Simulation summary

Q: What does DFT-PBE give for a (010)-oriented surface of marcasite-type NiSb2 (12.7 Å slab)?
A: The DOS near EF (about ±0.2 eV) is 0.551 states/eV per atom.

Task: estimate the SevenNet-l3i5 (machine-learned potential) result for V2CoNiSiGe (space group I212121).
Answer: B0 215 GPa

Q: What does DFT-PBE give for ordered ZnSn0.5Ge0.5O3 (space group Ima2)?
A: The directionally averaged hole effective mass (harmonic mean) is 2.180 m_0.

Task: estimate the HSE06@PBE result for a (001)-oriented surface of baddeleyite-type HfO2 (5.2 Å slab).
Answer: ionization potential 8.33 eV

Q: What does HSE06@PBE give for a sheet of WSSe?
A: The calculated width of the largest electronic gap close to EF is 2.192 eV and the calculated energy separation between the highest filled and lowest empty states is 2.192 eV.

Task: estimate the DFT (LDA) result for ε-Au3In.
Answer: DOS near EF (about ±0.2 eV) 0.306 states/eV per atom

Task: estimate the r2SCAN+D3(BJ) result for a 2D form of 1T-TiTe2 (space group P-3m1) (thickness of 3 layers).
Answer: vacuum work function 4.97 eV
As measured, TiTe2 (1T-CdI2 type, P-3m1) has a work function of 5.5 eV ((001) face, very-low-energy electron diffraction).

Task: estimate the SevenNet-0 (machine-learned potential) result for Mn substituting for Fe (Mn_Fe) in V6FeNi (space group Pm-3) (site fraction 1/4).
Answer: energy of substitution 0.03 eV

Q: What does DFT-r2SCAN give for ordered Si3.5Ge0.5C3 (space group Cm)?
A: The DOS near EF (about ±0.4 eV) is 0.065 states/eV per atom.

Task: estimate the DFT-PBEsol result for a neutral S vacancy (site 2 of 3) in a sheet of PdNb2S6 (27-atom cell, from the pure elements).
Answer: defect formation enthalpy ΔHf 2.04 eV

Task: estimate the DFT-PBEsol result for a neutral Cd-on-Te antisite (CdTe) (next to 1 Cd, 1 Pb and 4 Sn) in Pb2CdSn3Te6 (space group P4/mmm) (calculated in a cell of 24 atoms).
Answer: average nearest-neighbor outward relaxation at the defect site -0.023 Å and maximum atomic displacement in the host lattice 0.211 Å

Q: What does PET-OMAD-S (machine-learned potential) give for a (001)-oriented surface of W2MoSi6 (space group Fmmm) (13.7 Å slab)?
A: The surface energy is 2.22 J/m².

Task: estimate the DFT-PBE result for AuAlO2 (space group R-3m).
Answer: cell parameter a 2.932 Å and length of lattice vector c 18.49 Å

Task: estimate the DFT-PBEsol result for neutral N in an interstitial position (N_i) in Rh (27-site supercell, all Δμ = 0 relative to the elemental phases).
Answer: defect formation enthalpy ΔHf 1.55 eV

Task: estimate the DFT-r2SCAN result for a (001)-oriented surface of NaBiO2 (space group P21/m) (12.9 Å slab) (remark: doubtful: the cells may differ in a second way, such as a distortion that only some of them made, so their differences needn't come from the stated change).
Answer: electron affinity χ 1.80 eV

Q: What does DFT-PBE give for a (11-20)-oriented surface of ordered ZnS0.5Se0.5 (space group P3m1) (9.9 Å slab)?
A: The avg. NN distance rNN is 2.347 Å, the film thickness (nucleus to nucleus) is 8.403 Å and the separation of the closest pair of atoms is 2.264 Å.

Task: estimate the DFT-r2SCAN result for a (001)-oriented surface of Ru2Rh (space group C2/c) (6.4 Å slab) (remark: doubtful: it includes the strain energy of another functional's geometry).
Answer: surface energy 2.63 J/m²

Q: What does EAM (force field) give for Fe3Co2 (space group Fmmm)?
A: The VRH shear modulus G is 63.87 GPa, the VRH Young's modulus is 171.5 GPa, the isotropic Poisson ratio (VRH) is 0.342, the isotropic aggregate VP is 5.672 km s⁻¹, the transverse elastic wave velocity in the polycrystal is 2.778 km s⁻¹ and the Debye temperature ΘD from the average sound velocity is 412.1 K.

Task: estimate the DFT-PBEsol result for a neutral Al vacancy in Ni6AlBi (space group P4/mmm) (32-atom cell).
Answer: DOS near EF (about ±0.4 eV) 0.818 states/eV per atom, spin polarization near EF -20.81 %, total spin magnetic moment of the cell 3.467 μB and maximum atom-resolved spin moment 0.293 μB

Q: What does DFT-r2SCAN give for PtTe (space group P63/mmc) (remark: doubtful: it includes the strain energy of another functional's geometry)?
A: The formation energy is -0.18 eV per atom.

Task: estimate the DFT-PBE result for a (001)-oriented surface of B20 PtAl (space group P213) (9.8 Å slab).
Answer: avg. NN distance rNN 2.559 Å, film thickness (nucleus to nucleus) 8.066 Å and separation of the closest pair of atoms 2.523 Å

Task: estimate the PBEsol+D3(BJ) result for a (010)-oriented surface of ferroelectric NaNO2 (13.5 Å slab).
Answer: electron affinity χ 4.37 eV

Task: estimate the DFT-PBE result for a (11-20)-oriented surface of MnNiAl (space group P63/mmc) (4.1 Å slab).
Answer: avg. NN distance rNN 2.502 Å, film thickness (nucleus to nucleus) 2.519 Å and separation of the closest pair of atoms 2.470 Å

Q: What does r2SCAN+rVV10 give for a (100)-oriented surface of Pt2InAs (space group Pmn21) (7.4 Å slab) (remark: doubtful: it includes the strain energy of another functional's geometry)?
A: The surface energy is 1.33 J/m².

Q: What does DFT-PBE give for a neutral Cu-site vacancy (VCu) in Ba2CuO2Cl (space group R-3m) (calculated in a cell of 24 atoms)?
A: The total spin magnetic moment of the cell is 1 μB and the maximum atom-resolved spin moment is 0.141 μB.

Task: estimate the DFT (LDA) result for a sheet of NbSe2 (space group P63/mmc) (2 layers).
Answer: vacuum work function 5.84 eV
Experimentally, NbSe2 (P63/mmc) has a work function of 5.9 eV.

Q: What does DFT-PBEsol give for SnSi3CGe3 (space group Cm)?
A: The Debye temperature ΘD from the average sound velocity is 435.1 K.

Task: estimate the DFT (LDA) result for the (100) surface of HfZrO4 (space group Pmmn) (7.1 Å film) (remark: doubtful: it includes the strain energy of another functional's geometry).
Answer: surface energy 1.39 J/m²

Task: estimate the HSE06@PBE result for CaCdC2O6 (space group R-3).
Answer: calculated band gap 5.51 eV

Task: estimate the r2SCAN+rVV10 result for a 2D form of 2H-MoTe2 (thickness of 4 layers).
Answer: calculated lowest direct bandgap 1.103 eV
When bulk MoTe2 (P63/mmc) is measured, the smallest direct gap is 1.03 eV (room-temperature photoluminescence).

Q: What does DFT (LDA) give for a 2D form of ZrTiSeS2O3?
A: The electron affinity χ is 4.80 eV.

Q: What does PBE0 give for the (110) surface of CsLiCrO4 (space group F-43m) (14.5 Å film) (remark: doubtful)?
A: The calculated band gap is 4.36 eV.